crystal & space group & system & theory & remark & net magnetic moment μ [μB/atom] & lab value \\
\hline
SrPdMnSiGe & C2 & - & r²SCAN & - & 0.7 & - \\
antiperovskite Co3MgC & - & - & DFT-LDA & - & 0.2 & - \\
MnFeCoSn & Pmmm, No. 47 & in the MnCoRuSn lattice & r²SCAN & - & 1.8 & unstrained MnFeCoSn (F-43m): saturation moment per atom 1.025 μB (5 K, SQUID-VSM magnetometry) \\
TiAu3In2 & P4/mmm, No. 123 & - & PBEsol+SOC & - & 0.1 & - \\
ScTiMn4 & F-43m & - & r2SCAN+rVV10 & doubtful & 0.6 & - \\
spinel nickel germanate & - & pressure: 8 GPa & r²SCAN & - & 0.6 & - \\
rock-salt chromium nitride & Fm-3m, No. 225 & - & DFT-LDA & - & 0.6 & - \\
Cu3Au-type MnNi3 & - & (001) in-plane biaxial strain of +1.6%, no out-of-plane cell relaxation & r²SCAN & - & 1.4 & unstrained MnNi3 (Cu3Au type (L1_2), Pm-3m): saturation moment per atom 1.02 μB \\